DFT (PBEsol) run on CoCu [R-3m], Al substituting for Co, 12.5% Al finished: lattice parameter a = 2.474 Å, unit cell dimension c = 12.49 Å, average distance from the impurity site to the 12 nearest atoms = 2.509 Å, atomic volume change ΔΩ/Ω0 = 1.473 %
DFT (r2SCAN) run on bixbyite La2O3 finished: lattice parameter a = 11.37 Å; vs measured: a = 11.38 Å (bixbyite type)
DFT (PBEsol) run on Ag2CuSn [Pmn21] finished: lattice parameter a = 4.622 Å, b-axis lattice constant = 4.988 Å, unit cell dimension c = 5.823 Å, density ρ = 9.846 g/cc, mean nearest-neighbor separation = 2.809 Å, closest atom–atom distance = 2.801 Å
DFT (PBEsol) run on CdAl2Se4 [I41/amd], Zn substituting for Cd, 1 in 4 finished: lattice parameter a = 7.608 Å, unit cell dimension c = 10.75 Å, average distance from the impurity site to the 4 nearest atoms = 2.473 Å, atomic volume change ΔΩ/Ω0 = -1.779 %
DFT (PBEsol) run on ordered AlP0.25As0.75 [Amm2] finished: lattice parameter a = 3.985 Å, b-axis lattice constant = 7.965 Å, unit cell dimension c = 11.25 Å
DFT (PBEsol) run on Ni2CuAl3 [P4mm] finished: lattice parameter a = 3.017 Å, unit cell dimension c = 8.134 Å
DFT (PBEsol) run on Si4Ge3C [P-43m], P_Ge, 1 in 12 finished: lattice parameter a = 5.233 Å, average distance from the impurity site to the 4 nearest atoms = 2.317 Å, atomic volume change ΔΩ/Ω0 = -0.886 %
DFT (PBEsol) run on NiSi2, thin film exposing the (111) face, about 9 Å thick finished: lattice parameter a = 3.812 Å, mean nearest-neighbor separation = 2.306 Å, thickness t measured between outermost atomic centres = 7.538 Å
DFT (PBE) run on inverse perovskite Sm3InN finished: lattice parameter a = 5.008 Å, density ρ = 7.666 g/cc, mean nearest-neighbor separation = 2.712 Å, Sm–neighbour distance averaged over the 2 closest atoms = 2.504 Å; vs measured: a = 4.908 Å (diffraction)
DFT (PBEsol) run on Zn2SSe [P3m1], I substituting for Se (site 2 of 2), 1 in 8 finished: lattice parameter a = 3.921 Å, unit cell dimension c = 12.88 Å, average distance from the impurity site to the 4 nearest atoms = 2.767 Å, atomic volume change ΔΩ/Ω0 = 2.986 %
DFT (r2SCAN) run on In5As3Sb2 [I-4m2] finished: lattice parameter a = 4.457 Å, unit cell dimension c = 31.33 Å, density ρ = 5.564 g/cc, mean nearest-neighbor separation = 2.712 Å, closest atom–atom distance = 2.671 Å
PBE+D3(BJ) run on ordered Hf0.5Zr0.5S2 [C2/m] finished: lattice parameter a = 13.07 Å, b-axis lattice constant = 3.616 Å, unit cell dimension c = 6.263 Å, density ρ = 5.087 g/cc, mean nearest-neighbor separation = 2.539 Å, lattice angle β of the conventional cell = 118.6 degrees
DFT (PBE) run on ordered CdS0.5Se0.375Te0.125 [Pm] finished: lattice parameter a = 7.480 Å, b-axis lattice constant = 4.322 Å, unit cell dimension c = 14.35 Å, density ρ = 5.060 g/cc, mean nearest-neighbor separation = 2.610 Å, lattice angle β of the conventional cell = 100.1 degrees
DFT (PBE) run on Zr3N4 [Fd-3m], Al_Zr (4-fold site), 16.7% Al finished: lattice parameter a = 9.047 Å, average distance from the impurity site to the 4 nearest atoms = 2.000 Å, atomic volume change ΔΩ/Ω0 = -3.641 %
DFT (PBEsol) run on MgNSe3, ultrathin sheet finished: lattice parameter a = 5.965 Å, thickness t measured between outermost atomic centres = 3.300 Å
DFT (PBEsol) run on cristobalite-like GeSe2 [I-42d], Al_Ge, 10% Al finished: lattice parameter a = 5.593 Å, unit cell dimension c = 9.910 Å, average distance from the impurity site to the 4 nearest atoms = 2.400 Å, atomic volume change ΔΩ/Ω0 = -3.115 %